Computed values

Task: estimate the r²SCAN+rVV10 result for NbPOCl8 (Pnma).
Answer: electrons per atom (filled shells, Cl 3p) 5.2 and band centre from the valence band top (filled shells, Cl 3p) -1.94 eV

Task: estimate the r²SCAN with spin–orbit coupling result for C15H11BrO3S (P-1).
Answer: valence spin splitting 0.00 meV, valence spin splitting coefficient α 0.00 eV Å, conduction spin splitting 0.00 meV and conduction spin splitting coefficient α 0.00 eV Å

Task: estimate the HSE result for CdCl6 (P-1).
Answer: computed least direct gap 3.82 eV and computed band gap with spin-orbit coupling 3.77 eV

Q: What does HSE give for C8H16HgN6S2 (C2/c)?
A: The computed least direct gap is 4.78 eV, the computed band gap with spin-orbit coupling is 4.72 eV and the computed least direct gap with spin-orbit coupling is 4.72 eV.

Q: What does r²SCAN give for the 193Ir Mössbauer spectrum of Zr3Ir2Cu (Cmmm)?
A: The mean isomer shift against Ir metal is 1.77 mm/s.

Task: estimate the r²SCAN result for Ba2Cu2US5 (C2/m).
Answer: mean electron mass 6.20 m_e

Q: What does r²SCAN give for TbMoO4Br (P-1) (remark: 4f levels left out)?
A: The energy above hull is 0.0 meV/atom and the density is 5.34 g/cm³.

Q: What does r²SCAN give for La2InSn9 (P4/mmm)?
A: The mean Bader basin volume (La) is 23.2 Å³, the mean Bader basin volume (In) is 24.1 Å³ and the mean Bader basin volume (Sn) is 28.9 Å³.

Task: estimate the r²SCAN result for ScRhIn2 (Cmcm).
Answer: interband ε2 (0.5 eV) 47, interband ε2 (0.75 eV) 22, interband ε2 (1 eV) 15, interband ε2 (1.25 eV) 18, interband ε2 (1.5 eV) 21 and interband ε2 (2 eV) 23

Q: What does r²SCAN+rVV10 shifted to the HSE06 gap give for InSb2S4Cl (C2/m)?
A: The refractive index at 589 nm (at 7° from c) is 2.95, the refractive index at 589 nm (nearly perpendicular to the bc plane) is 3.63 and the refractive index at 589 nm (along b) is 3.69.

Q: What does r²SCAN give for V3Fe3Al2 (R3m)?
A: The bulk modulus is 181 GPa.

Task: estimate the r²SCAN result for La2Cu3AuAl4 (P-4m2).
Answer: reflectance (450 nm) 51 %, reflectance (550 nm) 52 %, reflectance (633 nm) 50 % and reflectance (650 nm) 52 %

Task: estimate the r²SCAN+rVV10 result for AgSbSBr2 (Cmcm).
Answer: mean electron mass 0.33 m_e

Task: estimate the HSE result for KMgUBr6 (P-31c).
Answer: sizes of the largest moments within atomic spheres (U) 2.79 μB

Q: What does r²SCAN+rVV10 give for K2PaCl6 (C2/m)?
A: The energy above hull is 15 meV/atom, the cohesive energy is 4.17 eV/atom, the density is 3.19 g/cm³ and the formation energy with spin-orbit coupling is -2.324 eV/atom.

Task: estimate the r²SCAN result for LiSnS2 (R-3m).
Answer: shear modulus 31.7 GPa, Young's modulus 78.7 GPa, Poisson ratio 0.24, density 4.05 g/cm³, hydrostatic bulk modulus 50.2 GPa and universal anisotropy index 0.06

Q: What does r²SCAN give for TbCu4In (F-43m)?
A: The interband ε2 (0.5 eV) is 0.05, the interband ε2 (0.75 eV) is 5.7, the interband ε2 (1 eV) is 37, the interband ε2 (1.25 eV) is 58, the interband ε2 (1.5 eV) is 86 and the interband ε2 (2 eV) is 35.

Task: estimate the r²SCAN result for CaAuZn2 (Cmcm).
Answer: bulk modulus 70 GPa

Q: What does r²SCAN shifted to the HSE06 gap give for RbAg2F5 (C2/c)?
A: The refractive index at 589 nm (at 24° from a) is 1.70, the refractive index at 589 nm (along b) is 2.61 and the refractive index at 589 nm (at 60° from c) is 2.63.

Experimentally, CrPS4 (C2/m) has an optical gap of 1.4 eV (optical absorption edge).
Task: estimate the GW (G0W0@r²SCAN) result for CrPS4 (C2/m).
Answer: computed band gap 2.34 eV

Q: What does r²SCAN give for CaNi4Zn (P-6m2)?
A: The plasma frequency is 3.34 eV, the rms Fermi velocity is 2.37 ×10⁵ m/s, the resistivity times mean free path is 14.0 ×10⁻¹⁶ Ω m², the lowest plasma frequency is 3.04 eV, the highest plasma frequency is 3.88 eV and the resistivity times mean free path along best axis is 10.5 ×10⁻¹⁶ Ω m².

Task: estimate the HSE result for PbTiO3 (P2/c).
Answer: computed least direct gap 4.06 eV, computed band gap with spin-orbit coupling 3.72 eV and computed least direct gap with spin-orbit coupling 4.02 eV

Q: What does r²SCAN give for Ba2CaSi2O6 (R-3m)?
A: The mean Bader charge (Ba) is 1.63 e, the mean Bader charge (Ca) is 1.60 e, the mean Bader charge (Si) is 2.45 e and the mean Bader charge (O) is -1.63 e.

Q: What does HSE give for Na3In3VCl8 (R-3m)?
A: The computed band gap is 2.24 eV.